Calculated properties

WC predicts that HfTiO4 (space group R-3m, No. 166) (remark: doubtful: it includes the strain energy of another functional's geometry) has a formation energy of -3.16 eV per atom. Measurements on HfTiO4 (orthorhombic alpha-PbO2 type, disordered, Pbcn) find a formation enthalpy of -2034 kJ/mol, or -3.513 eV/atom (powder, 298 K, oxide-melt solution calorimetry with tabulated oxide enthalpies).